MoSeTe (R3m) by SevenNet-0+D3(BJ) (machine-learned potential) → formation energy per atom -0.51 eV atom⁻¹
ordered PtGe0.5Si0.5(100) surface (Pmn2_1), t_film = 3.7 Å by DFT (PBE) → density of states within about 0.2 eV of the Fermi energy 0.498 states/eV per atom
In2S3 (R-3c), (0001) surface, 11.7 Å film by HSE06+D3(BJ) → calculated min. direct gap 1.723 eV [lab value: bulk In2S3 (β, I41/amd): smallest direct gap 2.03 eV (300 K, optical)]
CoPtSi2(010) surface (Pmc2_1), t_film = 11.8 Å by DFT (PBEsol) → density of states within about 0.2 eV of the Fermi energy 0.312 states/eV per atom
ferroelectric lithium niobate (R3c) by DFT (PBE) (remark: doubtful: it includes the strain energy of another functional's geometry) → formation energy per atom -2.54 eV atom⁻¹ [lab value: formation enthalpy -2.774 eV/atom]
chromium silicon telluride (CrSiTe3) (R-3), neutral C in an interstitial position, simulation box of 30 atoms by r2SCAN meta-GGA → net magnetic moment of the simulation cell (spin only) 16 μB, maximum site-projected spin moment 3.025 μB
simple cubic Ge (Pm-3m), (001) surface, 10.8 Å film by DFT-LDA → electron work function 4.34 eV [lab value: Ge (diamond, Fd-3m): work function 4.7 eV ((001) face, UPS)]
LiPSe2 (Cc), As replacing Se (2-fold site), (100) biaxial strain ε∥ = +2.4% (ordered-cell indexing), 1 of 16 sublattice sites by DFT (PBE) → net magnetic moment of the simulation cell (spin only) 0.999 μB, maximum site-projected spin moment 0.184 μB
rock-salt tantalum carbide(001) surface (Fm-3m), t_film = 6.7 Å by WC → density of states within about 0.2 eV of the Fermi energy 0.322 states/eV per atom
antimony telluride (Sb2Te3) (Pnma), nanosheet, 2-layer stack by PBE+D3(BJ) → EA 4.05 eV
A7 antimony, neutral H in an interstitial position, simulation box of 32 atoms by DFT (PBEsol) (remark: doubtful) → density of states within about 0.4 eV of the Fermi energy 0.275 states/eV per atom
rock-salt magnesium oxide(110) surface, t_film = 8.9 Å by DFT (PBEsol) → valence band maximum below the vacuum level 4.69 eV [lab value: MgO (Fm-3m): ionisation energy 6.7 eV (MIES)]
rock-salt titanium nitride(001) surface (Fm-3m), t_film = 12.7 Å by DFT (PBE) → density of states within about 0.2 eV of the Fermi energy 0.367 states/eV per atom
Cd4ZnS3Se2 (R3m), Al substituting for Cd (site 2 of 4), 25% Al by WC → calculated widest band gap in the vicinity of the Fermi level 0.341 eV, calculated E_LUMO − E_HOMO 0.000 eV
Si4CGe3 (Cm) by r2SCAN+D3(BJ)-ATM → density of states within about 0.2 eV of the Fermi energy 0.059 states/eV per atom
In2GeSiO7 (Cm) by r2SCAN+rVV10 → calculated widest band gap in the vicinity of the Fermi level 3.192 eV, calculated E_LUMO − E_HOMO 3.192 eV
HfMoCN(11-20) surface (P3m1), t_film = 5.9 Å by DFT (PBEsol) → nearest-neighbor distance averaged over all atoms 2.067 Å, separation of the film's two opposite outermost atomic planes 4.592 Å, minimum interatomic distance 1.979 Å
In3GaSe3S (Pm), nanosheet, number of layers: 1 by PBE+D3(BJ) → nearest-neighbor distance averaged over all atoms 2.543 Å, thickness d from the bottommost to the topmost atom 5.417 Å, lattice parameter a 3.919 Å, lattice constant b 6.796 Å
YRu2Si2 (I4/mmm), Ca substituting for Y, 1 in 5 by DFT (PBEsol) → density of states within about 0.4 eV of the Fermi energy 0.497 states/eV per atom
Pb3Sn2Se2Te3(010) surface (Imm2), t_film = 9.4 Å by DFT (PBEsol) → valence band maximum below the vacuum level 4.23 eV
TaWMo (I4mm) by r2SCAN+rVV10 → density of states within about 0.2 eV of the Fermi energy 0.376 states/eV per atom, mean Fermi speed 8.118 10⁵ m/s
Rb2SBr3I3 (R3m) by DFT (PBEsol) → directionally averaged hole effective mass (harmonic mean) 0.818 mₑ, Γ-point frequency of the computational cell's topmost phonon branch 283.7 1/cm
Al2Cu(10-10) surface (P-3m1), t_film = 7.4 Å by DFT (PBE) (remark: doubtful: it includes the strain energy of another functional's geometry) → surface formation energy 1.03 J/m^2
Ga2SbBi (R3m) by DFT (PBE) → atomic volume 31.7 Å³ per atom
α-GeTe (R3m), under +1.6% of biaxial strain in the (0001) plane by DFT (PBE) → calculated widest band gap in the vicinity of the Fermi level 0.439 eV, calculated E_LUMO − E_HOMO 0.439 eV [lab value: unstrained GeTe (R3m): optical gap 0.8 eV (crystalline, approximate absorption edge, probably Burstein-shifted above the true gap)]
MgPbZr2S6 (Pm), neutral Zr-site vacancy, simulation box of 30 atoms by HSE06@PBE → calculated widest band gap in the vicinity of the Fermi level 2.382 eV, calculated E_LUMO − E_HOMO 2.382 eV
chalcopyrite BeSnAs2 (I-42d), neutral As-site vacancy, simulation box of 32 atoms by r2SCAN meta-GGA → maximum host-atom displacement Δr_max 0.482 Å
PdNi (P-6m2), neutral Pd vacancy, 36-atom cell by SCAN → density of states within about 0.4 eV of the Fermi energy 0.689 states/eV per atom, spin polarisation near the Fermi level -55.14 %, net magnetic moment of the simulation cell (spin only) 22.95 μB, maximum site-projected spin moment 1.122 μB
ordered Sc0.5In0.5N(010) surface (Pmmn), t_film = 9.1 Å by DFT (PBE) → valence band maximum below the vacuum level 4.02 eV
CuPt-ordered In0.5Ga0.5P (R3m), Si replacing P (next to 1 P), 1 in every 14 substituted by PET-OMAD-S+D3(BJ) (machine-learned potential) → substitutional energy 1.04 eV
Cd6TeS3Se2 (Cm) by DFT (PBE) → G_VRH 15.27 GPa, Young's modulus E in the Hill approximation 41.26 GPa, Γ-point frequency of the computational cell's topmost phonon branch 263.0 1/cm, formation energy referenced to the Cm phases of Cd3S2Se and Cd3Te2Se 10.62 meV per atom, polycrystalline Poisson's ratio ν (Hill average) 0.351, longitudinal wave velocity of the polycrystalline aggregate 3.623 km/s
orpiment (arsenic trisulfide), nanosheet, 2-layer stack by DFT-LDA → valence band maximum below the vacuum level 6.05 eV